Calculated properties

| Compound | Symmetry | Case | Method | Remark | Result | experimental value |
|---|---|---|---|---|---|---|
| monoclinic InGaAlP2As | #8 | - | PBEsol | - | me* 0.10 m_0 | - |
| rhombohedral TiMo6 | #166 | - | HSE06 | - | enthalpy of formation -0.10 eV atom⁻¹ | - |
| monoclinic Ba2LaNbO6 | #12 | uniaxial strain ∥ [010]: +2% | r²SCAN+D3(BJ) | - | ΔE vs. the undeformed cell 2.819 meV/atom; σ_uniaxial (tensile > 0) 2.806 GPa | - |
| orthorhombic RhAsTe | #29 | - | r²SCAN | - | lowest optical-branch frequency at the BZ center (negative for an imaginary mode) 107.5 cm⁻¹; average lattice thermal conductivity at room temperature 16.95 W/(m·K); direction-averaged lattice contribution to the thermal conductivity at room temperature with every element isotopically pure 17.70 W/(m·K) | - |
| tetragonal BaIr2BAs | #107 | - | PBEsol | - | bulk elastic modulus 102 GPa | - |
| RhSb | P213 | - | r²SCAN+rVV10 | doubtful: it includes the strain energy of another functional's geometry | enthalpy of formation -0.29 eV atom⁻¹ | - |
| rhombohedral ordered In0.5Ga0.5S | #160 | under biaxial strain of -3% in the (0001) plane | rev-vdW-DF2 | - | V/N 23.2 Å³/atom | - |
| tetragonal GeSi4C4Sn | #82 | uniaxial strain ∥ [001]: +1.5% | vdW-DF2 | - | calculated Eg 1.45 eV | - |
| rhombohedral Cd5SSe3Te | #160 | uniaxial strain ∥ [11-20]: -1.2% | r²SCAN | - | lowest optical-branch frequency at the BZ center (negative for an imaginary mode) 21.41 cm⁻¹ | - |
| monoclinic MgCdZn2Te3S | #8 | - | optPBE-vdW | - | calculated Eg 0.71 eV | - |
| rhombohedral CdZnSn2O6 | #146 | - | PBEsol | - | reciprocal of the direction-averaged inverse hole effective mass 2.543 m_0; G_Hill 44.04 GPa; Young's modulus (Voigt–Reuss–Hill average) 120.2 GPa; elastic stiffness c11 276.5 GPa; elastic stiffness c12 143.2 GPa | - |
| orthorhombic Mg4La2Zn3Hg | #38 | - | PBEsol | - | V/N 22.9 Å³/atom | - |
| tetragonal Pd7Zn | #139 | - | PBEsol | - | elastic stiffness c33 236.9 GPa; elastic stiffness c44 84.18 GPa; isotropic Poisson ratio (VRH) 0.369; vL (polycrystal) 4.804 km/s; transverse elastic wave velocity in the polycrystal 2.190 km/s; Debye temperature ΘD from the average sound velocity 302.4 K | - |
| ScInN2 | I41/amd | - | HSEsol | - | calculated direct band gap 2.729 eV | - |
| BiPO4 | Cmcm | at 8 GPa | r²SCAN | without LO-TO splitting | highest optical phonon frequency at Γ 1093 cm⁻¹ | BiPO4 (P21/c) at ambient pressure: highest zone-centre phonon 1076 cm⁻¹ (FTIR of powder) |
| tetragonal SrZn3Ga | #107 | - | r²SCAN | without LO-TO splitting | highest optical phonon frequency at Γ 181 cm⁻¹ | - |
| trigonal Sr2MgTe3 | #164 | - | r²SCAN | - | enthalpy of formation -1.65 eV atom⁻¹ | - |
| trigonal Cu2In3 | #164 | - | HSE06 | - | DOS within ~0.2 eV of EF 0.311 states/eV per atom | - |
| trigonal Hg4S2SeTe | #156 | - | r²SCAN | - | V/N 29.2 Å³/atom | - |
| NaCa2SbO | P4/mmm | - | PBEsol on HSE06 bands + spin-orbit coupling | - | directionally averaged electron mobility at room temperature 194.5 cm²/(V s); mobility of electrons within the basal plane at room temperature 124.2 cm²/(V s); c-axis component of the electron mobility tensor at room temperature 335.2 cm²/(V s); direction-averaged hole drift mobility at room temperature 154.9 cm²/(V s); hole mobility in the ab plane at room temperature 94.42 cm²/(V s); c-axis μp at room temperature 276.0 cm²/(V s) | - |
| monoclinic Na2HPS4 | #8 | - | r²SCAN | - | reciprocal of the direction-averaged inverse hole effective mass 1.540 m_0; maximum zone-centre phonon frequency ω_max of the modelled cell 2491 cm⁻¹ | - |
| monoclinic TiTa4Mo | #12 | uniaxial strain ∥ [100]: -0.75% | EAM (force field) | - | V/N 17.5 Å³/atom | - |
| rhombohedral Lu3MoO6 | #148 | - | PET-OMat-S (machine-learned potential) | without LO-TO splitting | highest optical phonon frequency at Γ 627 cm⁻¹ | - |
| Pb2Zn3STe4 | R3m | - | HSE06 | - | me* 0.68 m_0 | - |
| tetragonal Cd2MgSTe2 | #119 | - | PBEsol0 | - | calculated Eg 2.53 eV | - |
| AgCdPO4 | I-4 | - | r²SCAN | - | calculated Eg 1.73 eV | - |
| TiNbCAs | P63mc | - | r²SCAN | - | V/N 13.8 Å³/atom | - |
| orthorhombic Cu2HgZrSe2Te2 | #42 | under biaxial strain of -1% in the (100) plane | HSE06 | - | calculated direct band gap 0.975 eV; ΔE vs. the undeformed cell 1.305 meV/atom; mean in-plane normal stress in the tension-positive convention -0.758 GPa | - |
| solid hydrogen peroxide (HO) | P41212 | +0.8% biaxial strain in the (110) plane | PET-OMat-S+D3(BJ) (machine-learned potential) | without LO-TO splitting | highest optical phonon frequency at Γ 3153 cm⁻¹ | - |
| chalcopyrite AgGaS2 | I-42d | - | N12 | - | V/N 21.0 Å³/atom | volume 21.15 Å³/atom (diffraction) |
| NaIn3P2Te2 | P-4m2 | - | HSE06 | - | V/N 31.4 Å³/atom | - |
| cubic VIr | #221 | - | HSEsol | - | net magnetic moment μ 0.98 Bohr magnetons per atom | - |